Computed values

Formula	Space group	System	Theory	Volume [Å³ per atom]	experiment
silver gold oxide (AgAuO)	Cmme	-	DFT-PBEsol	17.1	-
titanium ruthenium nickel silicide (TiRuNi₂Si₈)	Cmmm	at 4 GPa	DFT-PBEsol	13.7	-
molybdenum chromium nitride (Mo₂CrN₃)	P3̄m1	at 1.5 GPa	MACE-MPA-0 (machine-learned potential)	9.9	-
Ta2N2PI	Pc	-	DFT-PBE	20.8	-
K2Au2GeSe4	Fddd	-	DFT-PBE	29.8	-
BiRuTi2O6	R3	-	SevenNet-l3i5 (machine-learned potential)	11.7	-
SnPb4SSe4	C2/m	-	DFT-PBEsol	27.4	-
Co₃Pd intermetallic	C2/m	-1.5% biaxial strain in the (001) plane	MEAM (force field)	12.0	-
Ge₂STe	Pm	-	PET-OMAD-S (machine-learned potential)	24.3	-
zinc-blende AlP	F-43m	-	GFN1-xTB (tight binding)	21.5	-
ruthenium cobalt platinum silicide (Ru₂CoPtSi₈)	R3m	-	DFT-PBEsol	14.4	-
HfZrSnGeO8	I-4	-	DFT-PBEsol	10.8	-
wurtzite cadmium selenide	P6₃mc	-	DFT-PBE	30.1	volume 28.05 Å³/atom (diffraction)
hafnium cobalt nickel silicide (HfCoNiSi₂)	I4̄m2	+1.5% uniaxial strain along [001]	MACE-MPA-0 (machine-learned potential)	13.6	-
Ga2Al3BSb6	P3m1	-	DFT-PBE	28.2	-
Si₃CGe₂	P3m1	+2% biaxial strain in the (0001) plane	GFN1-xTB (tight binding)	19.4	-
BAlP₂	P4̄m2	-	PET-OMat-S (machine-learned potential)	16.0	-
WC-type tantalum nitride	-	+2.4% uniaxial strain along [0001]	DFT-PBE	11.1	unstrained TaN (P-6m2): volume 10.78 Å³/atom (diffraction)
platinum telluride (PtTe)	R3̄m	-1% biaxial strain in the (0001) plane	PBE+D3(BJ)	22.0	unstrained PtTe (R-3m): volume 22.65 Å³/atom (diffraction)
AgPb₃ intermetallic	I4/mmm	+0.75% biaxial strain in the (100) plane	DFT-PBEsol	26.6	-
SnO (tin monoxide)	Cmc2₁	-	DFT (LDA)	16.8	volume 19.88 Å³/atom (diffraction)
Sn₂S₃Se	Pmc2₁	-1.2% uniaxial strain along [010]	SevenNet-l3i5+D3(BJ) (machine-learned potential)	23.8	-
WAsBr	P3m1	-	optB86b-vdW	20.1	-
GaAl3N4	P3m1	-0.5% biaxial strain in the (0001) plane	DFT-PBE	11.0	-